Q: What does PBE give for Al4Se3S in P3m1?
A: The calculated electronic band gap is 1.15 eV.

Q: What does optB88-vdW give for YAl2Si2 in #164?
A: The calculated electronic band gap is 0.00 eV.
Experiment gives YAl2Si2 (P-3m1) a band gap of 0 eV (CaAl2Si2 type, a metal, no gap).

Task: estimate the r2SCAN result for VReS4 in #187 (ε_biax = +3% in the (0001) plane).
Answer: calculated electronic band gap 0.00 eV

Q: What does SCAN give for Zn2Ge2AsP3 in #5 (at p = 4.5 GPa)?
A: The calculated electronic band gap is 1.28 eV.

Task: estimate the HSE06@PBE result for YLuO3 in #140.
Answer: calculated electronic band gap 4.55 eV

Task: estimate the rVV10 result for PbZnO2 in P4mm.
Answer: calculated electronic band gap 1.52 eV

Task: estimate the HSE06@PBE result for HfZr2O6 in P-3m1.
Answer: calculated electronic band gap 5.40 eV

Q: What does PBEsol give for cubic SrTiO3 in Pm-3m (-3% uniaxial strain along [001], other dimensions held)?
A: The calculated electronic band gap is 1.81 eV.
Measurements on unstrained SrTiO3 (perovskite, Pm-3m) find a band gap of 3.25 eV (ellipsometry).

Q: What does SCAN give for InGaAl2N4 in Pm?
A: The calculated electronic band gap is 2.07 eV.

Task: estimate the PBE result for InAl2As3 in #156.
Answer: calculated electronic band gap 0.66 eV

Task: estimate the SCAN result for Hg3Sb in Pmmm.
Answer: calculated electronic band gap 0.00 eV

Q: What does LDA give for SnSiO4 in C2?
A: The calculated electronic band gap is 3.12 eV.

Q: What does r²SCAN+rVV10 give for GaAlB2N4 in #156?
A: The calculated electronic band gap is 0.39 eV.

Task: estimate the PBE0@PBE result for beta-trisilicon tetranitride (ε_biax = +1% in the (10-10) plane).
Answer: calculated electronic band gap 6.25 eV
When unstrained Si3N4 (amorphous) is measured, the band gap is 5.0 eV (stoichiometric).

Task: estimate the PBE0@PBE result for Li8S3O in #221 (ε_biax = +2.25% in the (001) plane).
Answer: calculated electronic band gap 4.62 eV

Task: estimate the revPBE+D3(BJ) result for an isolated sheet of SbInSe2Te (remark: doubtful: the gap is so narrow that the bands may be crossed or inverted).
Answer: calculated electronic band gap 0.10 eV

Task: estimate the PBE result for GeSb2Te4 in R-3m (+1.5% biaxial strain in the (10-10) plane).
Answer: calculated electronic band gap 0.00 eV

Q: What does vdW-DF-cx give for GeBiSbSe4 in #119?
A: The calculated electronic band gap is 0.00 eV.

Task: estimate the HSE06 result for BN in Fmm2 (at 2 GPa).
Answer: calculated electronic band gap 4.32 eV
When BN (hexagonal, P63/mmc) at ambient pressure is measured, the band gap is 6.4 eV (approximate).

Q: What does HSE06@PBE give for beta-SnSe in Cmcm (remark: doubtful)?
A: The calculated electronic band gap is 0.62 eV.
When SnSe (Pnma) is measured, the band gap is 0.92 eV (single crystal, grown by chemical vapour transport).

Q: What does HSE06@PBE give for BaAlSiH in #156?
A: The calculated electronic band gap is 1.17 eV.

Q: What does PBE give for Ba3PBi in P-6m2?
A: The calculated electronic band gap is 0.21 eV.

Task: estimate the revPBE result for Y3AlO6 in #146.
Answer: calculated electronic band gap 4.83 eV

Q: What does HSE06@PBE give for Na3ZnYSe4 in #215?
A: The calculated electronic band gap is 2.31 eV.

Task: estimate the vdW-DF-cx result for ordered W0.25Mo0.75Te2 in #187.
Answer: calculated electronic band gap 0.72 eV

Q: What does vdW-DF-cx give for zirconium(IV) silicate in #3?
A: The calculated electronic band gap is 4.82 eV.
As measured, ZrSiO4 (phase not stated) has a band gap of 6.5 eV.

Q: What does SCAN give for Sc5In2N7 in #12?
A: The calculated electronic band gap is 1.29 eV.

Task: estimate the PBE result for alpha-cristobalite-like CO2 in P41212 (+1.5% uniaxial strain along [001], other dimensions held).
Answer: calculated electronic band gap 6.53 eV

Q: What does PBE give for CoBiTe in P2/m (+2.4% uniaxial strain along [100])?
A: The calculated electronic band gap is 0.00 eV.

Task: estimate the LDA result for Pb2AlNbO6 in #38.
Answer: calculated electronic band gap 1.17 eV

Task: estimate the r²SCAN+rVV10 result for NaP2SbSe6 in #5.
Answer: calculated electronic band gap 1.41 eV

Q: What does PBEsol give for TaNbO5 in #63 (remark: doubtful: this method may have relaxed the cell to another structure than the given one)?
A: The calculated electronic band gap is 1.26 eV.